Calculated properties

## K4WO5 in I4, No. 79, +2% biaxial strain in the (110) plane
PBEsol+D3(BJ)-ATM results
elastic strain energy: 2.737 meV atom⁻¹
average in-plane normal stress (+ tensile, − compressive): 1.233 GPa

## CdAsP in I212121, No. 24
PBEsol+D3 results
calculated min. direct gap: 1.060 eV

## BaPbTi2O6 in Amm2, No. 38, +0.8% uniaxial strain along [010]
DFT-r2SCAN results
distance from O to its farthest first-shell neighbor: 1.992 Å
mean strain normal to the load axis: -0.111 %

## Ti8Si2C3N in Cm, No. 8
r2SCAN+rVV10 results
calculated electronic band gap: 0.00 eV

## body-centered tetragonal indium
DFT-r2SCAN results
average volume per atom: 26.3 Å^3/atom
observed: volume 25.49 Å³/atom (diffraction)

## AuNiSn in P-62m, No. 189
r2SCAN+rVV10 results
calculated electronic band gap: 0.00 eV

## Zn5OTe4 in I-4
evGW0@r2SCAN results
calculated electronic band gap: 1.66 eV

## Pt2Co2GeSi3 in Pm, No. 6
DFT-r2SCAN results
ρ: 10.21 g/cm³
average nearest-neighbour interatomic distance: 2.321 Å
lattice parameter along the a axis: 5.315 Å
b lattice parameter: 3.413 Å
unit cell dimension c: 5.958 Å
conventional-cell β: 90.14 °